According to DFT-PBEsol, cubic LiCu2Si in Fm-3m has a min. optical phonon freq. at Γ (imag. as negative) of 141.4 cm-1, an electron-phonon coupling parameter of 0.269 and an electronic mean free path at T = 300 K of 18.96 nm. At the DFT-PBEsol level, monoclinic Cu3In2GaTe6 in Cm shows a B0 of 51 GPa. According to DFT-r2SCAN, Cs2MgC2O6 in R-3m (remark: doubtful: it relaxed to a cell whose proportions differ from the given one's by over 8%) has a theoretical Eg (direct) of 4.458 eV. At the PET-MAD-S 1.6 (machine-learned potential) level, tetragonal Ru4PdSi5 in P4/mmm shows a formation energy from the elements of -0.6 eV per atom. According to r2SCAN+rVV10, rhombohedral Pb4SnSTe4 in R-3m has an average volume per atom of 32 Å3/atom. According to DFT-HSE06, Na2Al2S3Se in C2 has a theoretical Eg (direct) of 4.453 eV. At the DFT-PBEsol level, Ra3Sr3Se2O4 in P-1 (on the lattice of Ra3Sr3S2O4) shows a min. optical phonon freq. at Γ (imag. as negative) of -44.63 cm-1, a one-third of the trace of the high-frequency dielectric tensor of 4.961 and a static refractive index n(0) averaged over directions of 2.227. According to MS0, tetragonal CdZn2S2Se in I-4m2 (1 GPa) has a theoretical band-gap energy of 1.9 eV. According to DFT-PBEsol, Sr6As3P in Cm has a formation energy from the elements of -1.1 eV per atom. As measured, unstrained CoPt (phase not stated) has a band gap of 0 eV (metallic, no gap). At the DFT-r2SCAN level, L10 CoPt in P4/mmm (-2% uniaxial strain along [001]) shows a theoretical band-gap energy of 0.0 eV. Experiment gives MgTa2O6 (P42/mnm) an optical gap of 4.28 eV (at an unstated temperature, from the absorption edge in transmission, on a single crystal). According to PBE0, orthorhombic magnesium tantalate in Imm2 has a theoretical Eg (direct) of 5.392 eV. At the vdW-DF-C09 level, trigonal Sr2LaFe3O9 in P-3m1 (remark: doubtful: it includes the strain energy of another functional's geometry) shows a formation energy from the elements of -2.6 eV per atom. At the mTASK level, hexagonal Sr3GaPO3 in P63/mmc shows a theoretical Eg (direct) of 2.692 eV. At the DFT-HSE06 level, cubic CdPb3Se4 in Pm-3m shows a DOS within ~0.4 eV of EF of 0.081 states/eV per atom, an arithmetic mean of the Voigt and Reuss shear moduli of 28.37 GPa, a Young's modulus (Voigt–Reuss–Hill average) of 72.17 GPa, a frequency of the highest optical mode at Γ in the computed cell of 94.14 cm-1, a Voigt-Reuss-Hill Poisson ratio ν_VRH of 0.272 and a longitudinal sound speed in the polycrystalline material of 3.403 km s⁻¹. At the DFT-HSE06 level, orthorhombic Rb2NaKH4 in Cmmm shows a min. optical phonon freq. at Γ (imag. as negative) of -96.44 cm-1. When LaIr2 (Fd-3m) is measured, the volume is 18.92 Å³/atom (diffraction). According to rMS-RPBEl, C15 LaIr2 has an average volume per atom of 19 Å3/atom. At the DFT-PBEsol level, monoclinic CsK3Zn2Se4 in Cm shows a B0 of 22 GPa. According to PBEsol+SOC, cubic Nb2CrMn in Fm-3m (same cell size and shape as Nb2CrRu) has a magnetization M of 0.0 μ_B/atom. At the rMS-RPBEl level, kesterite Ag2ZnSiSe4 shows an average volume per atom of 25 Å3/atom. According to PET-OMAD-S+D3(BJ) (machine-learned potential), trigonal Sr3Ti2ZrO9 in P-3m1 ((0001) plane strained biaxially by +2.4%, remaining dimensions unchanged) has a total energy per atom referenced to zero strain of 17.35 meV per atom and a mean in-plane stress (negative in compression) of 8.966 GPa. According to PBEsol+D3(BJ), monoclinic GaCl2Br in C2/m (4.5 GPa) has a theoretical band-gap energy of 3.5 eV. At the DFT-PBEsol level, YIn2S3 in P-3m1 shows an average volume per atom of 24 Å3/atom. At the DFT-PBEsol level, cubic CaYCuAl in F-43m (same cell size and shape as CaYCuGa) shows a min. optical phonon freq. at Γ (imag. as negative) of 82.84 cm-1. At the DFT-PBEsol level, calcium oxide (-1% biaxial strain parallel to (110)) shows a min. optical phonon freq. at Γ (imag. as negative) of 277.9 cm-1. At the DFT (LDA) level, tetragonal AgBS2 in I-42d shows a formation energy from the elements of -0.4 eV per atom. According to DFT (LDA), tetragonal Au2CuPS4 in I-4 has an effective mass of electrons of 0.12 m_e. Measurements on HgZnC4N4S4 (I-4) find a highest zone-centre phonon of 2158 cm⁻¹ (powder, FTIR absorption). According to DFT-PBEsol, tetragonal HgZnC4N4S4 in I-4 (remark: without LO-TO splitting) has a maximum zone-center phonon frequency (no LO-TO splitting) of 2178 cm-1. According to DFT-HSE06, tetragonal BaZnGa in P4/nmm (remark: doubtful: the average over energy may be far from the value at the Fermi level itself, and can even change the other way) has a DOS within ~0.2 eV of EF of 0.506 states/eV per atom. At the PET-OMat-S (machine-learned potential) level, tetragonal Rh2Pd3 in I4/mmm (same cell size and shape as Rh2Ni3) shows a min. optical phonon freq. at Γ (imag. as negative) of 141.0 cm-1. According to DFT-PBEsol, cubic NiInGe in F-43m has an elastic stiffness coefficient c44 of 28.97 GPa, an orientationally averaged unscreened plasma frequency of 6.731 eV, a product of resistivity and electron mean free path, averaged over directions of 10.50 10⁻¹⁶ Ω m², a Voigt-Reuss-Hill Poisson ratio ν_VRH of 0.353, a longitudinal sound speed in the polycrystalline material of 4.329 km s⁻¹ and a polycrystalline shear wave velocity of 2.063 km s⁻¹. At the SOGGA level, cubic Zn2VO4 in Fd-3m shows an average volume per atom of 10 Å3/atom. At the r2SCAN+D3(BJ) level, SnP in R3m shows a DOS within ~0.4 eV of EF of 0.068 states/eV per atom and a frequency of the highest optical mode at Γ in the computed cell of 335.8 cm-1.